| Crystal | Space group | Case | Theory | Remark | Maximum local spin moment [μB] | experiment |
|---|---|---|---|---|---|---|
| SrCuO$_6$I(11-20) | P312 | 10.3 Å thick film | DFT (PBEsol) | - | 0.439 | - |
| Na$_3$CoO$_2$(100) | P4$_2$/mnm | 4.6 Å thick film | HISS | - | 1.861 | - |
| Cu$_3$ZnF$_8$ | Cm | silver-on-copper substitution (site 2 of 3), 1-in-9 replacement | hybrid DFT (HSE06) | - | 0.855 | - |
| VPd$_3$(111) | Pm-3m | 8.9 Å thick film | DFT (r2SCAN) | - | 2.118 | - |
| CsYMnBr$_6$ | P312 | - | DFT (PBEsol) | - | 4.478 | - |
| hexagonal Gd$_2$O$_3$ | - | - | TASK | - | 6.744 | - |
| ordered Rb$_{1.5}$K$_{0.5}$S | P-4m2 | bismuth-on-sulfur substitution, 1-in-8 replacement | TASK | doubtful: differences from other cells or methods may come from unequal k-meshes, smearings or other settings | 0.275 | - |
| CaVF$_5$ | C2/c | - | DFT (r2SCAN) | - | 1.623 | - |
| MnC₂O₆ | R-3 | atomically thin sheet, 4 layers | hybrid DFT (HSE06) | - | 2.818 | - |
| orthorhombic KNbO$_3$ | - | silicon-on-oxygen substitution (6-fold site), 1-in-18 replacement | r²SCAN+rVV10 | doubtful: differences from other cells or methods may come from unequal k-meshes, smearings or other settings | 0.699 | - |
| NiPtO3 | R-3 | (11-20) surface, 7.7 Å film | r²SCAN+rVV10 | not the ground state | 1.583 | - |
| Ba2LaRuO6 | P-1 | Lu substituting for Ba, 1 in 6 | hybrid DFT (HSE06) | not the ground state; doubtful: differences from other cells or methods may come from unequal k-meshes, smearings or other settings | 1.865 | - |
| Cs$_2$IrOCl$_5$(001) | Cmcm | 8.6 Å thick film | DFT (LDA) | - | 0.916 | - |
| Ga3AlP4 | I212121 | neutral P vacancy (next to 4 Ga), 32-atom cell | r²SCAN+D3(BJ) | - | 0.075 | - |
| V$_3$O$_7$ | Pmmn | - | r²SCAN+D3(BJ) | - | 0.633 | - |
| CmCl3 | P63/m | - | BEEF-vdW | - | 6.690 | - |
| K$_2$MnHgCl$_6$(110) | P-1 | 7.2 Å thick film | HISS | not the ground state | 4.508 | - |
| NaLa$_2$TaO$_6$ | R3 | neutral sodium-on-lanthanum antisite (site 1 of 2), periodic cell with 30 atoms | DFT (PBEsol) | doubtful: the cell, or its vacuum, may be too small for this result | 0.753 | - |
| Be3Cd12AsSe14 | I-4 | - | DFT (PBEsol) | doubtful: the moment doesn't fit the electron count, so bands are partly filled on this k-mesh | 0.173 | - |
| CuHgO$_2$(010) | C2/m | 4.5 Å thick film | HSE12 | - | 0.312 | - |
| TiVO$_3$ | R-3 | - | DFT (PBEsol) | - | 1.504 | - |
| ilmenite CoMnO$_3$ | - | - | r²SCAN+rVV10 | - | 2.589 | - |
| ErSCl | Pmmn | - | HSE06+D3(BJ) | - | 2.957 | - |
| ScAl$_2$N$_3$ | P3m1 | neutral scandium vacancy (site 2 of 2), periodic cell with 48 atoms | DFT (LDA) | - | 0.649 | - |
| BaCuCrTe3 | P21/m | - | hybrid DFT (HSE06) | - | 3.467 | - |
| CaCoOS | Cmc2$_1$ | - | BEEF-vdW | - | 2.156 | CaCoOS (P63mc): ordered moment 2.72 μB (for Co, 8 K, neutron powder diffraction) |
| BaCaMnTe$_3$ | Cmcm | - | DFT (r2SCAN) | not the ground state | 4.457 | - |
| Cs$_4$RhO$_4$ | I4/m | - | hybrid DFT (HSE06) | not the ground state | 1.550 | - |
| Co$_2$TiO$_4$ | Imma | - | DFT (r2SCAN) | not the ground state | 2.632 | Co2TiO4 (alloy, Fd-3m): ordered moment 2.11 μB (for Co, 1.6 K, neutron powder diffraction) |
| Li$_2$CrF$_6$ | P4$_2$/mnm | - | PBEsol+U | - | 2.042 | - |
| Mg$_3$MnO$_4$ | Cmmm | - | WC | - | 4.314 | - |
| TlMnSbI6 | P312 | (11-20) surface, 7.5 Å film | DFT (PBEsol) | - | 4.313 | - |